Calculated properties

At the HSE06@PBE level, LuBi$_2$O$_4$Cl (P4/mmm) shows a theoretical smallest direct gap of 2.877 eV. As measured, NbAs (I41md) has a Debye temperature of 450 K (Weyl semimetal phase, single crystal, calorimetric, thermal relaxation calorimetry). At the r2SCAN meta-GGA level, the niobium arsenide NbAs (I4$_1$md) shows an elastic constant C44 of 75.95 GPa, a Poisson's ratio (Hill average) of 0.282, a longitudinal speed of sound in a polycrystal of 6.046 km/s, a transverse speed of sound in a polycrystal of 3.329 km/s and an elastic Debye temperature of 423.5 K. Experiment gives MoSe1.5Te0.5 (alloy, P63/mmc) an optical gap of 1.42 eV (1 layer, photoluminescence peak). According to GLLB-SC, ordered MoSe$_{1.5}$Te$_{0.5}$ (P3m1) (+2.4% biaxial strain in (0001), no Poisson relaxation) has a theoretical smallest direct gap of 0.999 eV. Measurements on BaZnAsF (P4/nmm) find a = 4.238, c = 9.528 Å (tetragonal ZrCuSiAs-type, 300 K, powder XRD). At the DFT (PBE) level, BaZnAsF (P4/nmm) shows a lattice constant a of 4.271 Å, a lattice constant c of 9.608 Å, a density of 5.620 g/cm³ and a mean distance to the nearest neighbour of 2.632 Å.